First-principles data

formula & symmetry & system & functional & remark & calculated energy band gap [eV] & lab value \\
\hline
AgGa$_4$ & Ccce, No. 68 & - & optB88-vdW & - & 0.00 & - \\
TaVC2 & P4/mmm & (110) surface, 4.4 Å film & PBEsol & - & 0.00 & - \\
InAlSbAs & P3m1 & (11-20) surface, 10.9 Å film & PBEsol0 & - & 1.99 & - \\
ordered Ta$_{0.25}$Nb$_{0.75}$N & C2, No. 5 & - & AM05 & - & 0.36 & - \\
ordered Si$_{0.5}$Sn$_{0.5}$ (010) & Imm2, No. 44 & 11.1-Å-thick slab passivated with hydrogen & HSE06 & - & 1.37 & - \\
ordered InTe$_{0.5}$Se$_{0.5}$ & - & 2D form & HSE06@PBE & - & 2.01 & - \\
FeAsS & P2$_1$/c, No. 14 & - & HSE06 & doubtful & 1.41 & band gap 0.78 eV \\
ordered LiGa$_{0.5}$Al$_{0.5}$O$_2$ (010) & C2/m, No. 12 & film thickness 4.3 Å & HSE06@PBE & - & 3.70 & - \\
MoNi4 & I4/m & (001) surface, 3.5 Å film & PBE & - & 0.00 & bulk MoNi4 (I4/m): band gap 0 eV (metallic, no gap) \\
rock-salt NaBr (001) & Fm$\bar{3}$m, No. 225 & film thickness 8.9 Å & PBE & - & 4.32 & bulk NaBr (Fm-3m): band gap 7.7 eV (single crystal) \\
WGe (001) & P2$_1$3, No. 198 & film thickness 10.0 Å & r2SCAN & - & 0.00 & - \\
ordered GeS$_{0.5}$Se$_{0.5}$ & P2$_1$/m, No. 11 & - & LDA & - & 0.86 & GeS0.5Se0.5 (alloy, Pnma): band gap 1.28 eV (optical absorption) \\
gamma-InSe & R3m, No. 160 & - & revPBE+D3 & - & 0.37 & band gap 1.29 eV (γ) \\
cubic GaP (110) & - & film thickness 3.9 Å & HSE06@PBE & - & 2.62 & GaP (F-43m): band gap 2.3 eV (p-type) \\
TiAsCl & P3m1 & sheet, 2 layers & HSEsol & - & 0.84 & - \\
SiS$_2$ & P2$_1$/c, No. 14 & 2D form, 1L & PBE+D3(BJ) & - & 3.27 & - \\